Simulation summary

formula	space group	theory	remark	V/N [A^3/atom]	experimental value
WSb2S	C2/m	PET-OMat-S (machine-learned potential)	-	25.1	-
tantalum manganese silicide (TaMn$_{2}$Si)	Fm-3m, #225	SevenNet-0 (machine-learned potential)	-	12.6	-
barium strontium magnesium oxide (Ba$_{2}$SrMg$_{3}$O$_{6}$)	C2, #5	mBEEF	-	16.4	-
Co$_{2}$Ru$_{4}$Ge$_{2}$Si	Amm2, #38	HSE06	doubtful: the cell isn't fully relaxed	13.3	-
Sr$_{3}$CaGe$_{2}$O$_{8}$	Amm2, #38	HSE06	-	12.7	-
MgLa3Pt2AuIn2	Amm2	PET-OMAD-S (machine-learned potential)	-	23.6	-
CaCu$_{4}$Zn$_{2}$ intermetallic	I4/mmm, #139	PET-OMat-S (machine-learned potential)	-	15.0	-
La2ScAg	P4mm	PBEsol	-	26.7	-
ScCo2	P63/mmc	r2SCAN	-	13.8	ScCo2 (Fd-3m): volume 13.63 Å³/atom (diffraction)
ScPd$_{2}$AgGa$_{2}$ intermetallic	P-3m1, #164	PBEsol	-	16.0	-
Nb$_{2}$Co$_{2}$SiGe	P-4m2, #115	MACE-MPA-0 (machine-learned potential)	-	15.5	-
Hf4ZrS5Se5	Cm	rVV10	-	24.3	-
calcium magnesium sulfide (Ca$_{2}$MgS$_{3}$)	Immm, #71	r2SCAN	-	21.3	-
strontium niobium vanadium oxide (Sr$_{5}$NbV$_{3}$O$_{15}$)	P3m1, #156	HSE06	-	12.2	-
tantalum niobium cobalt silicide (Ta$_{3}$NbCo$_{2}$Si$_{4}$)	C2, #5	PBEsol	doubtful: it relaxed to a cell whose proportions differ from the given one's by over 8%	13.8	-
BaSr2TaN3	Amm2	PBEsol	-	20.7	-
Ga2AlB2As5	R3m	PET-OMAD-S (machine-learned potential)	-	18.9	-
TmCo2B2C	I4/mmm	PET-OMat-S (machine-learned potential)	-	10.6	-
Ti2Ag2Cu2AlGa	P-4m2	r2SCAN	-	15.0	-
yttrium scandium indium carbide (YSc$_{2}$InC)	P4/mmm, #123	r2SCAN	-	20.5	-
CoFe intermetallic	Pm-3m, #221	SevenNet-0 (machine-learned potential)	-	11.5	volume 11.66 Å³/atom (diffraction)
LiCdHgGaTe$_{4}$	I-4, #82	PBEsol	-	31.8	-
strontium gold germanide (SrAu$_{6}$Ge)	R-3m, #166	PET-MAD-S 1.6 (machine-learned potential)	-	22.3	-
Sr$_{2}$TeSeV$_{4}$O$_{16}$	C2/m, #12	PBEsol	-	15.0	-
Pb$_{3}$CdSeTe$_{3}$	Amm2, #38	r²SCAN+rVV10	-	31.5	-
Sc$_{4}$CS$_{3}$	Cmmm, #65	LDA	-	15.6	-
CoPdNi$_{4}$ intermetallic	P3m1, #156	PBEsol	-	11.2	-
LaPd3Ge	Imma	PET-MAD-S 1.6 (machine-learned potential)	-	20.0	-
Pd$_{5}$PtPb$_{14}$ intermetallic	I4mm, #107	PBEsol	-	24.6	-
CdIn$_{2}$SnAs$_{3}$P	Cm, #8	r2SCAN	-	27.7	-
In$_{2}$Au$_{2}$Sn intermetallic	P-3m1, #164	PBEsol	-	23.2	-
FePd$_{8}$ intermetallic	I4/mmm, #139	PBEsol	-	14.3	-